Computed values

PtPdSn4 (No. 123) by PET-OMAD-S (machine-learned potential) → average volume per atom 22.3 A^3/atom
TiPdAl5 (No. 123) by r2SCAN → average volume per atom 16.2 A^3/atom
Ta2Nb2CN (No. 156), -1% biaxial strain in the (11-20) plane by PBEsol → average volume per atom 13.3 A^3/atom
HfTiWPd (P4mm) by SevenNet-0 (machine-learned potential) → average volume per atom 17.3 A^3/atom
Fr2WOCl5 (No. 107) by PET-MAD-S 1.6 (machine-learned potential) → average volume per atom 29.8 A^3/atom
CsRb2Ir3Te6 (No. 8) by HSE06 → average volume per atom 29.8 A^3/atom
Lu2NbPO8 (No. 111) by HSE06 → average volume per atom 11.2 A^3/atom
HfCuNiAl (No. 186) by PBEsol → average volume per atom 14.4 A^3/atom
HfZrSe2Te2 (Cm) by r2SCAN+D3(BJ)-ATM → average volume per atom 28.4 A^3/atom
RhBr3 (C2/m), at 1 GPa by HSE06+D3 → average volume per atom 25.4 A^3/atom
Pd2AuZn3 (No. 123) by HISS → average volume per atom 14.7 A^3/atom
MgI2 (No. 186) by r2SCAN+D3(BJ) → average volume per atom 34.3 A^3/atom; vs measured: MgI2 (P-3m1): volume 34.18 Å³/atom (150 K, diffraction)
ZnSn3O4 (Pmm2) by LDA → average volume per atom 16.6 A^3/atom
LiAlSe2 (No. 115) by r2SCAN50 → average volume per atom 22.2 A^3/atom
Ca2CuO2Cl (No. 166) by PBEsol → average volume per atom 17.8 A^3/atom
IrPTe (No. 198) by PBEsol → average volume per atom 18.2 A^3/atom